r²SCAN run on CuVF₆ (space group R-3, No. 148), lattice fixed to that of CrVF₆ finished: maximum spin magnetic moment on a single atom = 0.000 μB
PBEsol run on IrAuF₆ (space group R-3, No. 148) finished: maximum spin magnetic moment on a single atom = 0.857 μB
PBEsol+SOC run on UIn (space group P4/mmm, No. 123) (remark: doubtful) finished: maximum spin magnetic moment on a single atom = 1.417 μB
rev-vdW-DF2 run on Ge₂Cu₃ZnO₆ (space group P4mm, No. 99) (remark: doubtful) finished: maximum spin magnetic moment on a single atom = 0.159 μB
MGGAC run on IrPt₄Ag₃ (space group P3m1, No. 156), +1.5% equibiaxial strain in (0001) (remark: doubtful) finished: maximum spin magnetic moment on a single atom = 0.725 μB
PBEsol run on RbCuMnTe₂ (space group I-4m2, No. 119), +2.4% [001] uniaxial strain, lateral dimensions fixed finished: maximum spin magnetic moment on a single atom = 4.084 μB, E(ε) − E(0) = 1.601 meV atom⁻¹, applied uniaxial stress (σ > 0 for tension) = 0.836 GPa
LDA+U run on BaCoSe₂O₈ (space group R-3, No. 148), 120° magnetic spiral finished: maximum spin magnetic moment on a single atom = 2.707 μB, E − E(parallel-spin start) = -0.043 meV per Co atom
r²SCAN run on CrPt3 (space group P63/mmc), spins parallel finished: maximum spin magnetic moment on a single atom = 3.240 μB; vs experiment: CrPt3 (Pm-3m): ordered moment 2.88 μB (for Cr, polarized neutron diffraction)
HSE06 run on MnNiGe (space group P63/mmc), spins up-down-up-down finished: maximum spin magnetic moment on a single atom = 3.869 μB
M05-2X run on PbNiC2O6 (space group R-3m) finished: maximum spin magnetic moment on a single atom = 1.820 μB
HSE06 run on FeCuSb₂O₆ (space group R3, No. 146) finished: maximum spin magnetic moment on a single atom = 4.166 μB
r²SCAN run on Cu₂CoI₄ (space group Fmm2, No. 42), +0.75% equibiaxial strain in (001) finished: maximum spin magnetic moment on a single atom = 2.397 μB, median photon energy of the optical transitions = 5.356 eV, E(ε) − E(0) = 0.304 meV atom⁻¹, mean in-plane stress (negative in compression) = 0.219 GPa
HSE06 run on BaLaFeSnO₆ (space group Pc, No. 7), FM spin arrangement finished: maximum spin magnetic moment on a single atom = 4.216 μB
LDA+U run on BaCuNiF₆ (space group C2, No. 5) finished: maximum spin magnetic moment on a single atom = 1.806 μB
r2SCAN+rVV10 run on C10H22MnN4O16P4 (space group P-1), at 2.5 GPa finished: maximum spin magnetic moment on a single atom = 4.366 μB
r²SCAN run on NiOF₃ (space group C2/m, No. 12), -2.4% [010] uniaxial strain, lateral dimensions fixed finished: maximum spin magnetic moment on a single atom = 2.042 μB